CaCo2B2 (I4/mmm) by DFT-r2SCAN → atomic volume 12.4 A^3/atom
Zn2GeO4 (Pnma) by DFT-r2SCAN → atomic volume 13.1 A^3/atom; vs experimental value: Zn2GeO4 (R-3): volume 13.41 Å³/atom (diffraction)
Sc2BiTe (R-3m) by r2SCAN+rVV10 → atomic volume 26.0 A^3/atom
ZrNbN (P4/nmm) by DFT-r2SCAN → atomic volume 14.5 A^3/atom
Bi3AsTe6 (P21/m) by HSE06+D3 → atomic volume 31.9 A^3/atom
Nb2Se2S (P21/m) by r2SCAN+rVV10 → atomic volume 19.6 A^3/atom
RbMn4Se8 (R-3m) by DFT-r2SCAN → atomic volume 29.6 A^3/atom
BiNiO(AsO4) (P-1) by r2SCAN+U+rVV10 → atomic volume 12.8 A^3/atom; vs experimental value: volume 12.98 Å³/atom (diffraction)
Co3Ru4 (R-3m) by DFT-r2SCAN → atomic volume 13.3 A^3/atom
KMn5(SeO3)6 (C2/c) by r2SCAN+U → atomic volume 14.6 A^3/atom
Li5GeAs3 (C2/c) by r2SCAN+rVV10 → atomic volume 18.1 A^3/atom
CaCu3O4 (Pm-3n) by r2SCAN+U → atomic volume 10.7 A^3/atom
In5P3Te3 (Pc) by r2SCAN+rVV10 → atomic volume 29.8 A^3/atom
Ti3GeO7 (P21/m) by DFT-r2SCAN → atomic volume 11.8 A^3/atom
α-LiAlO2 (R-3m) by DFT-r2SCAN → atomic volume 8.0 A^3/atom; vs experimental value: LiAlO2 (P41212): volume 10.43 Å³/atom (345 K, diffraction)
Tl3YS3 (P21/m) by DFT-HSE06 → atomic volume 30.3 A^3/atom
ScHf2N3 (P-3m1) by DFT-r2SCAN → atomic volume 11.5 A^3/atom
double perovskite Ba2MgOsO6 by DFT-r2SCAN → atomic volume 13.2 A^3/atom
Ca2Ni2Zn (Immm) by r2SCAN+rVV10 → atomic volume 18.6 A^3/atom
Sb4Te3Se3 (Cm) by r2SCAN+rVV10 → atomic volume 30.2 A^3/atom
Ba2CaMgAl2F14 (C2/c) by r2SCAN+rVV10 → atomic volume 12.6 A^3/atom; vs experimental value: volume 12.85 Å³/atom (diffraction)
antiperovskite Mn3ZnN by DFT-r2SCAN → atomic volume 12.3 A^3/atom; vs experimental value: volume 11.88 Å³/atom (diffraction)
CrOBr (Pmmn) by r2SCAN+rVV10 → atomic volume 17.3 A^3/atom; vs experimental value: volume 17.40 Å³/atom (diffraction)
Pt(CH5N)2(C5H6ON3)2·4H2O (P-1) by r2SCAN+rVV10 → atomic volume 8.2 A^3/atom